Simulation summary

monoclinic AlBN2 in #6, under uniaxial strain of -1% in the [100] direction
functional: rVV10
ΔE vs. the undeformed cell: 0.698 meV per atom
applied uniaxial stress (σ > 0 for tension): -2.289 GPa

orthorhombic Al2NiTi in #63
functional: DFT (PBEsol)
incompressibility: 137 GPa

tetragonal BaMgO2 in #129, pressurized to 8 GPa
functional: r2SCAN meta-GGA
computed band gap Eg: 3.3 eV

monoclinic AgInSr in #12
functional: DFT (PBEsol)
remark: without LO-TO splitting
top zone-centre optical mode: 138 cm^-1

rhombohedral Br6CdTi in #148
functional: r2SCAN meta-GGA
average electron effective mass: 1.28 m0

orthorhombic ordered InP0.25As0.75 in #38
functional: r2SCAN meta-GGA
formation enthalpy: -0.4 eV per atom

Ti3Pt in Pm-3n, at 4.5 GPa
functional: mBEEF
volume: 15 Å³ per atom
measured: Ti3Pt (Pm-3n) at ambient pressure: volume 15.91 Å³/atom (diffraction)

YPdAu4 in R3m
functional: SCAN
average DOS within approximately ±0.2 eV of the Fermi level: 0.461 states/eV per atom